DFT results

compound & symmetry & system & functional & remark & result & experiment \\
\hline
Pb$_{3}$Nb$_{2}$O$_{8}$ & R-3m, rhombohedral & - & DFT (PBEsol) & - & formation energy per atom -1.98 eV/atom & - \\
Ir4HgGa3 & P4/mmm & - & MACE-MPA-0 (machine-learned potential) & - & mean atomic volume 15.1 A^3/atom & - \\
SrFeRhAs2 & F222 & I-4m2 order & DFT (PBEsol) & doubtful: it relaxed to a cell whose proportions differ from the given one's by over 8% & DOS within ~0.4 eV of E$_{F}$ 0.547 states/eV per atom & - \\
Y$_{4}$SSe$_{5}$ & C2/m, monoclinic & - & AM05 & doubtful: it includes the strain energy of another functional's geometry & formation energy per atom -1.91 eV/atom & - \\
2H-CuAlO$_{2}$ & P6$_{3}$/mmc, hexagonal & +0.5% biaxial strain parallel to (10-10) & DFT (PBEsol) & - & mean atomic volume 10.1 A^3/atom & unstrained CuAlO2 (P63/mmc): volume 9.99 Å³/atom (diffraction) \\
Sn$_{2}$Si$_{7}$C & R3m, rhombohedral & - & GFN1-xTB (tight binding) & - & mean atomic volume 21.2 A^3/atom & - \\
Mn$_{2}$CoInN & P4/mmm, tetragonal & - & SCAN & doubtful & formation energy per atom -0.24 eV/atom & - \\
Li$_{6}$Pb$_{4}$TaNbN$_{8}$ & C2, monoclinic & using the Li$_{6}$Ba$_{4}$TaNbN$_{8}$ cell parameters & rev-vdW-DF2 & - & computed energy gap 1.07 eV & - \\